formula; symmetry; system; method; remark; result; measured
trigonal W2SSe3; P3m1; -; GW (G₀W₀@PBE); -; theoretical E_gap 1.11 eV; -
hexagonal Ti9Nb; P-6m2; P = 20 GPa; SCAN; -; DOS near EF (about ±0.2 eV) 0.982 states/eV per atom; -
monoclinic CdHg2Se3; C2; -; PBEsol; -; "density ρ 8.187 g/cm3; ⟨dNN⟩ 2.539 Å; lattice parameter a 7.255 Å; unit-cell parameter c 9.740 Å; cell angle beta (conventional cell) 93.25 deg; average Se-site bond length (first coordination sphere) 2.707 Å"; -
orthorhombic ZrTe2 (zirconium ditelluride); Cmce; -; r2SCAN+D3(BJ); -; enthalpy of formation -1.05 eV per atom; ZrTe2 (P-3m1): formation enthalpy -294.1 kJ/mol (powder, 298.15 K, fluorine combustion calorimetry)
Ga3AlN4; Pm; at 10 GPa; PBEsol; -; average electron effective mass 0.23 m0; -
orthorhombic Pb3CdSeTe3; Pmmm; uniaxially strained by -3.6% along [010]; PET-OMat-S (machine-learned potential); -; "E_strain 12.97 meV per atom; uniaxial stress (+ tensile, − compressive) -3.832 GPa"; -
Na5LiSe6; P-62m; at 3 GPa; LDA; -; V/N 21.5 Å³/atom; -
Ga4TeSeS2; -; sheet, ε_biax = +1% in plane; PBE0@PBE; -; theoretical E_gap 2.86 eV; -
defect chalcopyrite zinc thiogallate; I-4; -1% (001) biaxial strain; PBEsol; -; average electron effective mass 0.21 m0; -
orthorhombic BaFe2Te3; Cmcm; -; LDA; -; magnetization M 0.78 μB/atom; -
rhombohedral Li2TaNbS6; R-3; -1.5% [0001] uniaxial strain, lateral dimensions fixed; PBEsol; -; "⟨dNN⟩ 2.420 Å; d_min(Li–first shell) 2.460 Å; longest Li bond length in the first coordination shell 2.632 Å"; -
Sn3GeTe4; -; sheet; PBE; -; theoretical lowest direct band-gap energy E_dir 0.540 eV; -
LaBi3; Pm-3m; -; r2SCAN+D3(BJ); -; DOS near EF (about ±0.2 eV) 0.518 states/eV per atom; -
trigonal W2Mo2S7Se; P3m1; +1% (0001) biaxial strain; HSE06@PBE; -; theoretical lowest direct band-gap energy E_dir 1.482 eV; -
alpha-quartz silicon dioxide; -; +1.5% (0001) biaxial strain; rigid-ion Morse (force field); -; V/N 13.0 Å³/atom; unstrained SiO2 (P3121): volume 12.58 Å³/atom (diffraction)
tetragonal Cr2HF; P-4m2; -; PBEsol; not the ground state; "DOS near EF (about ±0.2 eV) 1.250 states/eV per atom; mean Fermi speed 1.442 10⁵ m/s; spin polarization near EF 68.36 %; maximum local spin moment 1.928 μ_B"; -
MgTe; Fm-3m; started as P3221; PBE+D3; -; enthalpy of formation -0.85 eV per atom; MgTe (phase not stated): formation enthalpy -209.3 kJ/mol (298.15 K)
Th2P2SeS; P21/m; at 4 GPa; r2SCAN; -; "lattice parameter a 8.015 Å; b 3.978 Å; unit-cell parameter c 8.186 Å; density ρ 8.106 g/cm3; ⟨dNN⟩ 2.832 Å; d_min(P–first shell) 2.614 Å"; -
BaCaTi2O6; Fm-3m; -; HSE03; -; theoretical lowest direct band-gap energy E_dir 2.986 eV; -
monoclinic Ge3Si7; Cm; uniaxially strained by -1.6% along [010]; PBE; doubtful: the gap is so narrow that the bands may be inverted; average electron effective mass 0.26 m0; -
ilmenite-type manganese metastannate; R-3; under +1.5% shear between [11-20] and [0001]; PBEsol; not the ground state; "⟨dNN⟩ 2.063 Å; d_min(O–first shell) 2.057 Å; longest O bond length in the first coordination shell 2.344 Å"; -
rhombohedral InAlO3; R3c; -; HSE06@PBE; -; theoretical E_gap 4.03 eV; -
trigonal NbCo2; P-3m1; -; MACE-MPA-0 (machine-learned potential); -; enthalpy of formation 0.28 eV per atom; NbCo2 (Fd-3m): formation enthalpy -13.7 kcal/mol (298 K)
Hf2Se3S; -; sheet, uniaxially strained by -1.6% along a shortest lattice vector; revTPSS; -; hole eff. mass (directional harmonic avg.) 0.174 m0; -
tetragonal Sc2O2Se; I4/mmm; -; PBE; -; "lattice parameter a 3.625 Å; unit-cell parameter c 11.39 Å; density ρ 4.459 g/cm3; ⟨dNN⟩ 2.292 Å"; -
orthorhombic Ho2SmMn2Si7; Amm2; -; PBE; -; V/N 17.3 Å³/atom; -
In3PSb2; P3m1; -; PBEsol; -; V/N 31.4 Å³/atom; -
rhombohedral La2FeAlO6; R-3; -; PBE; -; magnetization M 0.50 μB/atom; -
hexagonal Sn3Ge3N8; P-6; -3% (0001) biaxial strain; PBEsol; -; V/N 13.5 Å³/atom; -
tetragonal In2AlAs3; I-4m2; -; PBE0@PBE; -; theoretical E_gap 1.59 eV; -
wurtzite boron phosphide; -; (0001) plane strained biaxially by +2%, remaining dimensions unchanged; PBE; without LO-TO splitting; highest optical phonon frequency at Γ 771 1/cm; unstrained BP (zinc blende, F-43m): highest zone-centre phonon 794 cm⁻¹ (300 K, Raman scattering)
In5AlSb4As2; Cm; -; LDA; doubtful: it includes the strain energy of another functional's geometry; enthalpy of formation -0.13 eV per atom; -